{"formula": "Zr4CN3", "sg": "Pm-3m", "xc": "PBEsol", "remark": "doubtful", "density of states within about 0.4 eV of the Fermi energy [states/eV per atom]": 0.296}
{"formula": "Ga2AlAs3", "sg": "Imm2", "case": "Ge substituting for As (next to 2 Al and 2 Ga), 1 in 15", "xc": "PBE", "a-axis length [angstrom]": 4.075, "cell length b [angstrom]": 12.20, "lattice parameter c [angstrom]": 5.776, "average distance from the dopant site to its 4 nearest neighbors [angstrom]": 2.469, "relative change in volume per atom [%]": 0.300}
{"formula": "theta-Al2O3", "case": "(001) slab, 16.5 Å thin film", "xc": "PBE", "average nearest-neighbor distance [angstrom]": 1.785, "slab thickness between the outermost nuclei [angstrom]": 15.42, "minimum distance between any two atoms [angstrom]": 1.716}
{"formula": "GeBi2Te4", "sg": "R-3m", "xc": "r²SCAN+rVV10", "volume per atom [Å³ per atom]": 32.6, "measured": "volume = 29.61 Å³/atom (diffraction)"}
{"formula": "sphalerite-type CdSe", "case": "Ag_{Cd} defect, site fraction 1/16", "xc": "r2SCAN", "remark": "doubtful", "total magnetic moment per cell [μB]": 0.241, "highest spin moment of any atom [μB]": 0.032}
{"formula": "Ge2SbAlSe5", "sg": "P3m1", "xc": "rev-vdW-DF2", "volume per atom [Å³ per atom]": 23.4}
{"formula": "HfY2SiO7", "sg": "Cm", "xc": "LDA", "calculated band gap [eV]": 4.60}
{"formula": "Mo4S3Se3Te2", "sg": "Pm", "case": "V_{Te}⁰ defect (site 1 of 2), 24-atom supercell, referenced to the pure elements", "xc": "r²SCAN+D3(BJ)", "E_f [eV]": 2.05}
{"formula": "SnPbO2", "sg": "P21/m", "case": "free-standing 2D crystal, 1-layer", "xc": "PBEsol", "calculated band gap [eV]": 2.47}
{"formula": "SnGe2SeTe2", "sg": "P3m1", "xc": "PBEsol", "single-crystal elastic constant C33 [GPa]": 53.79, "single-crystal elastic constant C44 [GPa]": 36.35, "Poisson's ratio (Voigt–Reuss–Hill average)": 0.234, "aggregate compressional wave velocity VP [km/s]": 3.612, "vt (polycrystal) [km/s]": 2.128, "ΘD (elastic) [K]": 236.8}
{"formula": "ordered Sc0.5Ga0.5N", "sg": "Pmn21", "case": "(100) slab, 5.0 Å thin film", "xc": "PBEsol", "valence band maximum below the vacuum level [eV]": 4.52}
{"formula": "β-Zr2N2S", "xc": "PBE", "calculated largest energy gap near the Fermi level [eV]": 0.532, "calculated HOMO-LUMO energy gap ΔEHL [eV]": 0.532, "measured": "Zr2N2S (P63/mmc): optical gap = 2.9 eV (film, nanostructure, 99 nm, ellipsometry)"}
{"formula": "α-Bi", "case": "(0001) slab, 11.6 Å thin film", "xc": "r2SCAN", "remark": "doubtful", "WF [eV]": 4.19, "measured": "Bi (R-3m): work function = 4.22 eV (photoelectric)"}
{"formula": "delta-GaSe", "sg": "P63mc", "case": "sheet, 2 layers", "xc": "HSE06@PBE", "E_vac − E_CBM [eV]": 3.63, "measured": "GaSe (phase not stated): electron affinity = 3.35 eV"}
{"formula": "ordered W0.5Mo0.5O2", "sg": "P-6m2", "case": "V_{O}⁰ defect (next to 3 W), 24-atom supercell", "xc": "r²SCANh", "calculated largest energy gap near the Fermi level [eV]": 0.564, "calculated HOMO-LUMO energy gap ΔEHL [eV]": 0.564}
{"formula": "WTiO4", "sg": "P-421m", "case": "(001) slab, 11.6 Å thin film", "xc": "PET-OMat-S (machine-learned potential)", "surface energy σ [J m-2]": 2.11}
{"formula": "Nb2CO", "sg": "P-6m2", "case": "(11-20) slab, 7.5 Å thin film", "xc": "LDA", "density of states within about 0.2 eV of the Fermi energy [states/eV per atom]": 0.650}
{"formula": "C54-TiSi2", "case": "(010) slab, 6.1 Å thin film", "xc": "PBE", "remark": "doubtful: it includes the strain energy of another functional's geometry", "surface energy σ [J m-2]": 1.88}
{"formula": "InGaPAs", "sg": "Pm", "case": "(010) surface, 6.1 Å film", "xc": "PET-OMat-S (machine-learned potential)", "surface energy σ [J m-2]": 0.57}
{"formula": "beta-Si3N4", "sg": "P63/m", "case": "(0001) surface, 4.4 Å film", "xc": "PBEsol", "remark": "doubtful: it includes the strain energy of another functional's geometry", "surface energy σ [J m-2]": 3.04, "measured": "Si3N4 (phase not stated): mean surface energy = 1.8 J/m² (powder, clean, not oxidised)"}
{"formula": "NbZrHfN3", "sg": "Imm2", "case": "V_{Zr}⁰ defect, 30-atom supercell, referenced to the pure elements", "xc": "r2SCAN", "E_f [eV]": 2.14}
{"formula": "HfTiO4", "sg": "Pc", "case": "neutral H interstitial, 24-atom cell", "xc": "r2SCAN", "largest displacement magnitude among host-lattice atoms [angstrom]": 0.266}
{"formula": "Ti2LaKO6", "sg": "I-42m", "case": "(100) slab, 5.5 Å thin film", "xc": "LDA", "calculated direct band gap [eV]": 3.153}
{"formula": "NdLaO3", "sg": "P3m1", "xc": "HSE06", "net spin moment [Bohr magnetons per atom]": 0.60}
{"formula": "TaZr3C4", "sg": "Pm-3m", "xc": "PBEsol", "density of states within about 0.4 eV of the Fermi energy [states/eV per atom]": 0.221, "G_Hill [GPa]": 190.7, "Hill Young's modulus EH [GPa]": 460.5, "Poisson's ratio (Voigt–Reuss–Hill average)": 0.208, "aggregate compressional wave velocity VP [km/s]": 7.778, "vt (polycrystal) [km/s]": 4.725}
{"formula": "HfSn4S10", "sg": "C2/m", "case": "sheet, 1 layer", "xc": "r²SCAN+rVV10", "remark": "doubtful: the k-mesh, or the interpolation on it, may be too coarse", "valence band maximum below the vacuum level [eV]": 7.03}
{"formula": "Hf5Si3N", "sg": "P63/mcm", "case": "Zr substituting for Hf (8-fold site), 1 in 20", "xc": "PBE", "ΔE_sub [eV]": -0.09}
{"formula": "Al2InSrSb", "sg": "P3m1", "case": "(11-20) slab, 9.0 Å thin film", "xc": "LDA", "WF [eV]": 3.47}
{"formula": "AlGa2PAs2", "sg": "P3m1", "xc": "PBE", "remark": "doubtful: it includes the strain energy of another functional's geometry", "formation energy from the elements [eV per atom]": -0.40}
{"formula": "PtSTe", "sg": "P-3m1", "case": "Bi_{Te} defect, site fraction 1/8", "xc": "RPBE", "remark": "doubtful: it includes the strain energy of another functional's geometry", "ΔE_sub [eV]": 0.11}
{"formula": "ordered Sn0.5Ge0.5", "sg": "Pmma", "case": "(001) slab, hydrogen-terminated film, 18.8 Å thick", "xc": "PBE+D3(BJ)", "WF [eV]": 4.58}
{"formula": "Sc2Pt3Si2", "sg": "Pbam", "case": "(010) surface, 4.3 Å film", "xc": "r2SCAN", "WF [eV]": 3.83}